First-principles data

We ran DFT-PBEsol on trigonal Cd6S5Se (space group P3m1, #156) (remark: without LO-TO splitting) and found that its highest Γ-point phonon frequency is 293 cm^-1. We ran DFT-PBEsol on a free-standing 2D crystal of SnGeSe2 and found that its harmonic mean of the directional hole effective masses is 0.137 mₑ. When Cs2CuScCl6 (space group P-3m1) is calculated with B3LYP, the calculated min. direct gap is 3.848 eV. When monoclinic Mn3ZnSSe3 (space group Pm, #6) is calculated with PET-OMat-S (machine-learned potential), the average volume per atom is 25 A^3/atom. When a free-standing 2D crystal of Mo4SSeTe6 (under an in-plane biaxial strain of -3%) is calculated with DFT-PBEsol (remark: doubtful), the E_vac − EF is 4.6 eV. We ran AM05 on tetragonal Nb2Se5 (space group I4/mmm, #139) (P = 2 GPa) and found that its DOS near EF (about ±0.2 eV) is 0.493 states/eV per atom. We ran SevenNet-0 (machine-learned potential) on monoclinic PtAuNi2Si4 (space group Pm, #6) and found that its Hill-averaged shear modulus GH is 23.13 GPa and its isotropic Young's modulus in the Voigt–Reuss–Hill (VRH) scheme is 65.65 GPa. We ran PBE+D3(BJ) on orthorhombic CsSnClI2 (space group Pmmm, #47) (-0.5% [010] uniaxial strain) and found that its harmonic mean of the directional hole effective masses is 0.348 mₑ, its total energy per atom referenced to zero strain is 0.183 meV/atom and its stress along the uniaxial loading direction (positive for tension) is -0.288 GPa. When monoclinic Sn7GeO8 (space group Cm, #8) is calculated with HSE06@PBE, the calculated bandgap energy is 2.1 eV. We ran DFT-PBE on Ti3HfCP3 (space group R3m) and found that its enthalpy of formation is -1.0 eV/atom. We ran PET-OMAD-S (machine-learned potential) on orthorhombic Sr3ZrSn2O9 (space group Cmmm, #65) (-2% biaxial strain parallel to (010)) and found that its average volume per atom is 13 A^3/atom. When TiNb (space group I41/amd) is calculated with PET-MAD-S 1.6 (machine-learned potential), the relative energy vs. Cmmm ordering is 2.862 meV/atom. We ran PBEsol+SOC on antifluorite Mg2Si (remark: doubtful: the gap is so narrow that the bands may be crossed or inverted) and found that its calculated bandgap energy is 0.1 eV. As measured, it has a band gap of 0.77 eV (extrapolated to 0 K). We ran DFT (LDA) on trigonal InBNP (space group P3m1, #156) and found that its DOS near EF (about ±0.2 eV) is 0.213 states/eV per atom and its average Fermi velocity is 9.444 10⁵ m/s. When monoclinic Ni3Sn4 (space group C2/m, #12) is calculated with DFT-PBEsol, the unit cell dimension a is 12.12 Å, the cell parameter along the b axis is 4.034 Å, the length of lattice vector c is 5.188 Å, the ρ is 8.839 g/cm^3, the mean distance to the closest neighbouring atom is 2.571 Å and the β angle of the conventional unit cell is 105.4 degrees. When it is measured, a = 12.214, b = 4.06, c = 5.219 Å (diffraction, on the paper's own axes) and the density is 8.65 g/cm³ (298 K). When Sc5GaN6 (space group C2/m) is calculated with DFT-PBE (remark: doubtful: it includes the strain energy of another functional's geometry), the enthalpy of formation is -1.6 eV/atom. We ran rSCAN on a free-standing 2D crystal of C (under an in-plane biaxial strain of +1.5%) and found that its total energy per atom referenced to zero strain is 15.21 meV/atom and its mean in-plane stress (σxx + σyy)/2 (negative in compression) is 6.086 N/m. We ran Stillinger-Weber (force field) on 10H-ZnS (-1.2% [0001] uniaxial strain) and found that its average volume per atom is 20 A^3/atom. In the lab, unstrained ZnS (10-layer polytype, P63mc) shows a volume of 19.76 Å³/atom (diffraction). We ran vdW-DF-C09 on cubic PbHfO3 (space group Pm-3m, #221) and found that its enthalpy of formation is -2.8 eV/atom. When tetragonal Pb2TiHfO6 (space group P4/mmm, #123) is calculated with DFT-PBE, the electron effective mass m* is 0.78 mₑ. We ran DFT-PBE on LiNbO3-type MgSiO3 (-1.2% biaxial strain parallel to (0001)) (remark: without LO-TO splitting) and found that its highest Γ-point phonon frequency is 827 cm^-1. Measurements on unstrained MgSiO3 (R-3) find a highest zone-centre phonon of 802 cm⁻¹ (powder, 293 K, Raman spectroscopy). We ran DFT-PBEsol on cubic MnPtNi6 (space group Fm-3m, #225) (remark: without LO-TO splitting) and found that its highest Γ-point phonon frequency is 293 cm^-1. When L12 Pt3Fe is calculated with MACE-MPA-0 (machine-learned potential) (remark: not the ground state), the compression modulus is 248 GPa. We ran GLLB-SC on Na3SbS4 (space group I-43m) (-1% uniaxial strain along [111]) and found that its calculated min. direct gap is 3.536 eV. We ran PBE+D3 on rhombohedral Ge2SiN4 (space group R3m, #160) (-0.75% biaxial strain parallel to (0001)) and found that its electron effective mass m* is 0.37 mₑ. We ran DFT-PBEsol on trigonal PbGe2 (space group P-3m1, #164) and found that its DOS near EF (about ±0.2 eV) is 0.154 states/eV per atom. When zinc-blende SiGe is calculated with rev-vdW-DF2, the Hill-averaged shear modulus GH is 55.17 GPa, the isotropic Young's modulus in the Voigt–Reuss–Hill (VRH) scheme is 132.2 GPa, the elastic stiffness constant C11 is 128.5 GPa, the elastic stiffness constant C12 is 45.36 GPa and the elastic stiffness constant C44 is 66.68 GPa. We ran PET-OMAD-S+D3(BJ) (machine-learned potential) on MgCdTe2 (space group I-42d) and found that its average volume per atom is 33 A^3/atom. We ran DFT-PBEsol on orthorhombic HfZrCrN3 (space group Imm2, #44) (P = 8 GPa) (remark: doubtful) and found that its unit cell dimension a is 2.996 Å, its cell parameter along the b axis is 3.518 Å, its length of lattice vector c is 11.80 Å, its ρ is 9.712 g/cm^3, its mean distance to the closest neighbouring atom is 1.967 Å and its shortest Cr nearest-neighbour distance is 1.759 Å. We ran DFT (LDA) on tetragonal Mg4Sb2Se (space group P4/mmm, #123) and found that its min. optical phonon freq. at Γ (imag. as negative) is -36.30 cm^-1. We ran DFT-PBEsol on AlN (space group F-43m) and found that its average volume per atom is 11 A^3/atom. Experiment gives AlN (P63mc) a volume of 10.43 Å³/atom (diffraction). We ran PBE+D3 on rhombohedral In2PSb (space group R3m, #160) and found that its enthalpy of formation is -0.2 eV/atom.